B2 F8 Li1 Na1 (#38), (010) biaxial strain, ε = +0.5% by HSE06@PBE -> theoretical direct band gap 10.66 eV
O7 Si2 Y2 (#12), with the lattice vectors of Sc2Si2O7 by B3LYP -> theoretical direct band gap 7.363 eV
Ca2 Mg1 O6 Te1 (#225) by r2SCAN -> theoretical direct band gap 3.824 eV
Cl2 H4 Mg1 O2 (#12) by GW (G0W0@PBE) -> theoretical direct band gap 8.455 eV
In1 N8 Sc6 Y1 (#12) by HSEsol -> theoretical direct band gap 1.377 eV
tetragonal SrTiO3 (#140) by HSE06 -> theoretical direct band gap 3.437 eV [observed: band gap 3.26 eV (perovskite, single crystal, 3 K, optical absorption)]
monoclinic HfO2, +4.5% (001) biaxial strain, out-of-plane dimension fixed by vdW-DF-cx -> theoretical direct band gap 3.971 eV [observed: unstrained HfO2 (monoclinic, P21/c): smallest direct gap 5.61 eV (powder, 300 K, diffuse reflectance)]
S4 Se2 Sn3, 2D form by PBE0@PBE -> theoretical direct band gap 2.466 eV